ordered CsBr<sub>0.5</sub>I<sub>0.5</sub> (P4/mmm)
functional: PET-OMAD-S (machine-learned potential)
formation energy per atom: -1.8 eV atom⁻¹

BaNbO<sub>2</sub>S (P4/mmm)
functional: MACE-MPA-0 (machine-learned potential)
isotropic shear modulus μ (Hill approximation): 54.41 GPa
Young's modulus E in the Hill approximation: 141.0 GPa
elastic stiffness constant C<sub>11</sub>: 219.4 GPa
elastic stiffness constant C<sub>12</sub>: 120.9 GPa
elastic stiffness constant C<sub>13</sub>: 42.33 GPa
elastic stiffness constant C<sub>33</sub>: 201.1 GPa

YPdZnAl (F-43m), same cell size and shape as ScPdZnAl
functional: MACE-MPA-0 (machine-learned potential)
lowest zone-center optical phonon frequency (negative if imaginary): 115.5 cm⁻¹

ordered Na<sub>0.75</sub>Li<sub>0.25</sub>I (P-43m)
functional: HSE06@PBE
calculated band gap E<sub>g</sub>: 4.8 eV

In<sub>3</sub>PAs<sub>2</sub> (Imm2)
functional: B3LYP
calculated direct band gap: 0.877 eV
expt.: In3PAs2 (alloy, F-43m): band gap = 0.7 eV (0 K, transmission edge and photoluminescence)

MgNb<sub>2</sub>O<sub>6</sub> (P-42<sub>1</sub>m)
functional: SevenNet-0 (machine-learned potential)
remark: without LO-TO splitting
highest-frequency Γ mode without LO–TO splitting: 830 cm⁻¹
expt.: MgNb2O6 (Pbcn): highest zone-centre phonon = 906.8 cm⁻¹ (powder, doped, Raman)

WTiO<sub>4</sub> (Cmmm), uniaxial [001] strain of -2.4%
functional: DFT-PBE
density of states N(E) averaged over approximately E<sub>F</sub> ± 0.2 eV: 0.604 states/eV per atom
strain energy: 6.115 meV atom⁻¹
σ (uniaxial, tension positive): -7.312 GPa

Pd3Ga (Pm-3m)
functional: WC
density of states N(E) averaged over approximately E<sub>F</sub> ± 0.2 eV: 0.913 states/eV per atom
avg. Fermi velocity v<sub>F</sub>: 3.120 10⁵ m/s

TiSiO<sub>4</sub> (Cmmm)
functional: GW (G₀W₀@PBEsol)
calculated direct band gap: 2.941 eV

Li<sub>2</sub>TaOsO<sub>6</sub> (R3)
functional: MACE-MPA-0 (machine-learned potential)
bulk modulus B<sub>0</sub>: 122 GPa

LiC (Immm), biaxial ε<sub>∥</sub> = +4.5%, (001) plane
functional: PBE+D3(BJ)
strain energy: 17.93 meV atom⁻¹
mean in-plane stress σ<sub>∥</sub> (positive = tensile): 5.251 GPa

SiSe<sub>2</sub> (I-42d), same cell size and shape as SiS<sub>2</sub>
functional: HSE06@PBE
calculated direct band gap: 2.118 eV

La2YScO6 (Amm2), at 5 GPa
functional: DFT (r2SCAN)
CBM effective mass: 1.04 m_e

ordered Sc<sub>0.8</sub>In<sub>0.2</sub>N (R-3m), biaxial ε<sub>∥</sub> = -0.75%, (0001) plane
functional: DFT-PBEsol
(0001) out-of-plane strain: 0.375 %

ordered Si<sub>0.5</sub>Sn<sub>0.5</sub> (R-3m)
functional: DFT-PBE
length of lattice vector a: 4.233 Å
unit-cell edge length c: 42.66 Å
theoretical density: 4.419 g/cm³
average nearest-neighbor distance: 2.568 Å
minimum Sn–neighbor distance d<sub>min</sub>: 2.623 Å

β-SbO<sub>2</sub> (C2/c)
functional: DFT-PBEsol
cell volume per atom: 13 Å³/atom
expt.: volume = 12.66 Å³/atom (diffraction)